Computed values

| formula | symmetry | system | functional | remark | atomic volume [Å³/atom] | experiment |
|---|---|---|---|---|---|---|
| CsZnBiF6 | P312 | -0.5% biaxial strain in the (10-10) plane | GGA-PBEsol | - | 21 | - |
| BaTe<sub>3</sub> | P-42<sub>1</sub>m | - | PET-MAD-S 1.6 (machine-learned potential) | - | 36 | - |
| PdRh<sub>3</sub>Ca<sub>2</sub> | R-3m | - | r²SCAN | - | 18 | - |
| Zn<sub>4</sub>WTi | P4/mmm | - | MACE-MPA-0 (machine-learned potential) | doubtful: it relaxed to a cell whose proportions differ from the given one's by over 8% | 15 | - |
| YSF | P-6m2 | - | SevenNet-l3i5 (machine-learned potential) | - | 17 | YSF (P63/mmc): volume = 19.75 Å³/atom (diffraction) |
| IrTiCa | P4/nmm | - | SOGGA11 | - | 23 | - |
| ScCu<sub>3</sub> | I4/mmm | - | GGA-PBEsol | - | 14 | - |
| SrCaO4 | C2 | +3% biaxial strain in the (001) plane | GGA-PBEsol | - | 14 | - |
| Mo<sub>2</sub>WS<sub>5</sub>Te | P3m1 | - | LDA | - | 18 | - |
| In<sub>2</sub>C<sub>3</sub>N<sub>6</sub> | R-3c | - | PET-MAD-S 1.6 (machine-learned potential) | - | 14 | - |
| ordered Mg<sub>0.625</sub>Hg<sub>0.375</sub>S | P3m1 | - | r²SCAN | - | 24 | - |
| CSe2 | Cmce | at 6 GPa | LDA | - | 19 | - |
| PbS<sub>2</sub> | I4/mcm | - | LC-ωPBE | - | 23 | - |
| InZnIrZr | F-43m | - | PET-OMat-S (machine-learned potential) | - | 18 | - |
| Co2Ni | P-3m1 | - | PET-OMat-S (machine-learned potential) | - | 11 | - |
| Al<sub>2</sub>Co<sub>3</sub>Nb | P4/mmm | at 10 GPa | r²SCAN | - | 12 | - |
| RhRbF<sub>6</sub> | R-3m | - | HSE | - | 17 | - |
| ordered Ga<sub>0.75</sub>Al<sub>0.25</sub>N | R3m | - | HSE | - | 11 | - |
| Sn<sub>7</sub>Se<sub>2</sub>Te<sub>5</sub> | C2/m | - | GGA-PBEsol | - | 30 | - |
| SrMg3Cd2 | P6/mmm | - | GGA-PBEsol | - | 25 | - |
| ZnAuMg<sub>2</sub>Ba | I4mm | - | PET-MAD-S 1.6 (machine-learned potential) | - | 26 | - |
| LiIO3 | P63 | -0.8% biaxial strain in the (0001) plane | PET-OMAD-S+D3(BJ) (machine-learned potential) | - | 12 | unstrained LiIO3 (P63): volume = 13.44 Å³/atom (diffraction) |
| Mo<sub>2</sub>Ge | P-31m | - | HSE | - | 18 | - |
| corundum V<sub>2</sub>O<sub>3</sub> | R-3c | +2% (11-20) biaxial strain | HSE | doubtful: it relaxed to a cell whose proportions differ from the given one's by over 8% | 10 | unstrained V2O3 (R-3c): volume = 9.88 Å³/atom (diffraction) |
| TlRbCs<sub>2</sub>Cl<sub>4</sub> | I4/mmm | uniaxial [001] strain of -2% | r²SCAN | - | 38 | - |
| AuMoTi<sub>2</sub> | P4/mmm | - | r²SCAN+SOC | - | 16 | - |
| ordered Mg<sub>0.75</sub>Zn<sub>0.25</sub>S<sub>0.75</sub>Se<sub>0.25</sub> | P3m1 | - | MACE-MPA-0 (machine-learned potential) | - | 23 | - |
| ScPt2Zn | I4/mmm | - | LDA | - | 15 | - |
| InZnRh<sub>2</sub> | P4/mmm | - | HSE03 | - | 15 | - |
| Ti<sub>2</sub>Zr<sub>3</sub>NbN<sub>6</sub> | P-3m1 | - | HSE12 | - | 11 | - |
| anti-CdI2-type Ti<sub>2</sub>O | - | uniaxial [1-100] strain of +2% | HISS | - | 12 | - |
| Sb<sub>4</sub>Se<sub>2</sub>S | R-3m | at 1.5 GPa | r²SCAN+D3(BJ) | - | 27 | - |